First-principles data

tetragonal MgHf₂Au₃ (P4/mmm, #123), at 5 GPa
functional: HSE06
electronic density of states near the Fermi level (within about 0.2 eV): 0.592 states/eV per atom

tetragonal GaAl₄As₄P (I4̄m2, #119)
functional: PBEsol
elastic stiffness coefficient c13: 55.85 GPa
elastic stiffness coefficient c33: 111.3 GPa
elastic stiffness coefficient c44: 53.30 GPa
Poisson's ratio (Voigt–Reuss–Hill average): 0.266
HV (empirical estimate): 6.241 GPa
vL (polycrystal): 5.862 km s⁻¹

rhombohedral HfSeH₂ (R3m, #160)
functional: HSE06
average electron effective mass: 0.30 mₑ

B3PAsSb (P3m1)
functional: MACE-MPA-0 (machine-learned potential)
remark: without LO-TO splitting
highest Γ-point phonon frequency: 585 1/cm

rhombohedral MoSeTe (R3m, #160), under biaxial strain of +3% in the (0001) plane, other dimensions fixed
functional: rev-vdW-DF2
calculated minimum vertical band gap: 1.060 eV

orthorhombic Ba₄S₃Te (Pmmm, #47)
functional: MACE-MPA-0 (machine-learned potential)
atomic volume: 36.4 Å³ per atom

trigonal HfTi₂S₅Se (P3m1, #156)
functional: rVV10
electronic density of states near the Fermi level (within about 0.2 eV): 0.165 states/eV per atom

B2 AuMg, under biaxial strain of +2.25% in the (001) plane, other dimensions fixed
functional: r2SCAN
remark: without LO-TO splitting
highest Γ-point phonon frequency: 178 1/cm

tetragonal Hf₂CrIn (P4/mmm, #123), +0.8% [100] uniaxial strain
functional: r2SCAN
atomic volume: 19.0 Å³ per atom

Ag3Tl3Te5Se (Cm)
functional: r2SCAN
atomic volume: 27.6 Å³ per atom

tetragonal In₃P₂As (P4̄m2, #115)
functional: r2SCAN
direction-averaged hole mass mh (harmonic mean): 0.128 mₑ

L12 Ni₃In, -2.4% [001] uniaxial strain
functional: PBEsol
calculated electronic band gap: 0.00 eV
experiment: unstrained Ni3In (P63/mmc): band gap 0 eV (a metal, no gap)